Calculated properties

With hybrid DFT (HSE06), we obtain for TiK2O3 in Cmcm, orthorhombic a ΔH_f of -2.50 eV atom⁻¹. As measured, it has a formation enthalpy of -1610 kJ/mol.
With HSE06+D3, we obtain for half-Heusler RhZrSb a calculated smallest direct band-gap energy E_g,dir of 2.68 eV, a density of 8.88 g/cm³ and a ΔE vs. competing phases of -269 meV per atom.
With r²SCAN+rVV10, we obtain for Ba2SbI in R-3m, rhombohedral a V/N of 45.2 Å^3/atom.
Calculations on the (110) facet of PdYSb in F-43m, cubic with r²SCAN+rVV10 yield a surface energy per unit area of 1.44 J m-2.
With hybrid DFT (HSE06), we obtain for CuBe2GaTe4 in I-42m a calculated smallest direct band-gap energy E_g,dir of 2.36 eV, a calculated band gap including spin-orbit coupling of 1.36 eV, a density of 5.52 g/cm³ and a ΔE vs. competing phases of 20 meV per atom.
Calculations on ZnKSb in P63/mmc, hexagonal with r²SCAN+rVV10 yield a V/N of 30.4 Å^3/atom. In experiments on ZnKSb (P63/mmc), the volume is 31.24 Å³/atom (diffraction).
Calculations on Pt2MoSi3 in Pmc21, orthorhombic with DFT (r2SCAN) yield a V/N of 14.7 Å^3/atom. As measured, it has a volume of 14.57 Å³/atom (293 K, diffraction).
Calculations on KInSe2 in R-3m with DFT (r2SCAN) yield a density of 4.73 g/cm³, a ΔE vs. competing phases of 56 meV per atom and a cohesive energy of 3.13 eV atom⁻¹.
With DFT (r2SCAN), we obtain for PtSmSi in I41md, tetragonal a V/N of 20.8 Å^3/atom.
With DFT (r2SCAN), we obtain for fluorite-type NbH2 a bulk elastic modulus of 187 GPa.
With r²SCAN+rVV10, we obtain for Ba2SbCl in R-3m a V/N of 38.9 Å^3/atom.
With hybrid DFT (HSE06), we obtain for BiK3F6 in Fm-3m, cubic a calculated energy band gap of 5.84 eV.
With r²SCAN+rVV10, we obtain for PbRbI3 in Cmcm, orthorhombic a V/N of 42.9 Å^3/atom.
Calculations on KTaF6 in Fm-3m with DFT-PBEsol (remark: without LO-TO splitting) yield a top zone-centre optical mode of 683 cm⁻¹.
With r²SCANh, we obtain for BiCa2Cl in R-3m, rhombohedral a V/N of 31.1 Å^3/atom.
With isotropic Eliashberg theory in PBEsol, we obtain for HfBeSi in P63/mmc an isotropic Migdal–Eliashberg critical temperature of 0.0 K.
With DFT-PBEsol, we obtain for cubic ZrMgF6 a ΔH_f of -3.69 eV atom⁻¹.
With DFT (r2SCAN), we obtain for NbLaBa2O6 in C2/m, monoclinic a magnetic moment of 0.00 μB per atom.
With r²SCAN+rVV10, we obtain for Sr2SbI in R-3m a lowest zone-center optical phonon frequency of 56 cm⁻¹ and a highest phonon frequency at Γ with the non-analytical term correction of 171 cm⁻¹.
With HSE06+D3, we obtain for LiCdSb in F-43m a calculated smallest direct band-gap energy E_g,dir of 1.30 eV, a density of 5.76 g/cm³ and a ΔE vs. competing phases of -58 meV per atom.
With DFT (r2SCAN), we obtain for SrPtAl3 in I4mm a magnetic moment of 0.00 μB per atom.
With DFT (r2SCAN), we obtain for OsAs2 in I4/mcm, tetragonal a magnetic moment of 0.00 μB per atom.
Calculations on CuYS2 in R3m, rhombohedral with DFT (r2SCAN) yield a V/N of 21.0 Å^3/atom. When CuYS2 (Pnma) is measured, the volume is 21.06 Å³/atom (diffraction).
With r²SCAN+rVV10, we obtain for K4BeBi2 in R-3m a calculated energy band gap of 0.95 eV.